| Crystal | Symmetry | System | Functional | Calculated largest energy gap near the Fermi level [eV] | Calculated E_gap (HOMO-LUMO) [eV] | experiment |
|---|---|---|---|---|---|---|
| ZnCd3MgTe5 | Cm | neutral tellurium self-interstitial, 30-atom cell | HSE06@PBE | 1.866 | 1.866 | - |
| Al3GaO6 | R3 | aluminum-site silicon (site 3 of 3), 8.33% Si | r2SCAN meta-GGA | 5.125 | 0.000 | Al3GaO6 (alloy, R-3c): band gap 7.88 eV (film, XPS energy-loss onset) |